Simulation summary

anti-Ruddlesden-Popper Ca4Sb2O (space group I4/mmm) by G0W0@r2SCAN → computed Eg^G₀W₀ 2.13 eV
SrAl2O4 (strontium aluminate) (space group #182) by G0W0@r2SCAN → computed Eg^G₀W₀ 6.44 eV; vs experiment: SrAl2O4 (P21): band gap = 6.5 eV
zinc-blende indium phosphide (space group #216) by G0W0@r2SCAN → computed Eg^G₀W₀ 1.45 eV; vs experiment: band gap = 1.35 eV (sphalerite, at Γ)
orthorhombic lanthanum indate by G0W0@r2SCAN → computed Eg^G₀W₀ 4.70 eV
YSc3O6 (yttrium scandium oxide) (space group #206) by G0W0@r2SCAN → computed Eg^G₀W₀ 6.26 eV
perite (BiPbO2Cl) by G0W0@r2SCAN → computed Eg^G₀W₀ 3.49 eV; vs experiment: optical gap = 2.45 eV (at an unstated temperature, by diffuse reflectance, on a powder)
Mo3Na2Te3O16 (space group #5), atoms: as cut, against: water by G0W0@r2SCAN → computed Eg^G₀W₀ 4.23 eV; vs experiment: band gap = 2.95 eV
Al4SiC4 (space group P63mc) by G0W0@r2SCAN → computed Eg^G₀W₀ 2.20 eV; vs experiment: band gap = 2.5 eV (hexagonal wurtzite-type Al4SiC4, phase modulated spectroscopic ellipsometry)
RaCa3Ti4O12 (radium calcium titanium oxide) (space group #107) by G0W0@r2SCAN → computed Eg^G₀W₀ 4.20 eV
Ca2ZrO4 (space group Pbam), atoms: as cut by G0W0@r2SCAN → computed Eg^G₀W₀ 6.23 eV
half-Heusler BiNiSc by G0W0@r2SCAN → computed Eg^G₀W₀ 0.52 eV
La7Ta3W4O30 (lanthanum tantalum tungsten oxide) (space group #146), against: water by G0W0@r2SCAN → computed Eg^G₀W₀ 5.26 eV